Q: What does PBE+D3(BJ) give for Al<sub>8</sub>Te<sub>4</sub>Se<sub>3</sub>S (space group P3m1)?
A: The V/N is 27.0 Å³/atom.

Task: estimate the PBE result for Sn<sub>2</sub>GeSi<sub>3</sub>N<sub>8</sub> (space group C2) (-1.6% isotropic strain within the (001) plane).
Answer: V/N 11.5 Å³/atom

Task: estimate the PET-OMat-S (machine-learned potential) result for GeSi<sub>3</sub> (space group P-4m2).
Answer: V/N 21.1 Å³/atom

Q: What does CHGNet 0.3.0 (machine-learned potential) give for cadmium metastannate (CdSnO<sub>3</sub>) (space group R32) (+1.6% isotropic strain within the (11-20) plane)?
A: The V/N is 13.7 Å³/atom.

In the lab, unstrained HfPtSi (Pnma) shows a volume of 15.91 Å³/atom (diffraction).
Q: What does LAK give for HfPtSi (space group F-43m) (+2% uniaxial strain along [001])?
A: The V/N is 19.0 Å³/atom.

Q: What does MACE-MPA-0 (machine-learned potential) give for La<sub>3</sub>Si<sub>2</sub>N<sub>3</sub>O<sub>4</sub> (space group Immm)?
A: The V/N is 12.1 Å³/atom.

Q: What does MACE-MPA-0 (machine-learned potential) give for CaMnO3 (space group Pnma) (remark: not the ground state)?
A: The V/N is 10.9 Å³/atom.

Task: estimate the PBEsol result for PdReS4 (space group Imma).
Answer: V/N 19.1 Å³/atom

Task: estimate the PBE+U result for VLi<sub>2</sub>NaF<sub>8</sub> (space group Cmcm).
Answer: V/N 13.6 Å³/atom

Q: What does PBEsol give for Al6PAs2Sb3 (space group P3m1) (+0.75% biaxial strain in the (0001) plane)?
A: The V/N is 25.9 Å³/atom.

Q: What does MACE-MPA-0 (machine-learned potential) give for HfZr2SnO8 (space group Amm2)?
A: The V/N is 11.7 Å³/atom.

Q: What does LDA give for ReWS<sub>4</sub> (space group P-6m2)?
A: The V/N is 16.8 Å³/atom.

Task: estimate the PBEsol result for SnGeSiN<sub>4</sub> (space group Pm) (-3.6% isotropic strain within the (100) plane).
Answer: V/N 12.4 Å³/atom

Task: estimate the SevenNet-l3i5 (machine-learned potential) result for Al<sub>6</sub>Zr<sub>3</sub>Hf<sub>3</sub>C<sub>10</sub> (space group P-3m1).
Answer: V/N 12.2 Å³/atom

Task: estimate the PBEsol result for MnCoPdNi (space group Pmm2) (+0.75% biaxial strain in the (100) plane).
Answer: V/N 12.3 Å³/atom

Task: estimate the PBE+D3(BJ) result for SnS2 (space group P42/nmc).
Answer: V/N 25.4 Å³/atom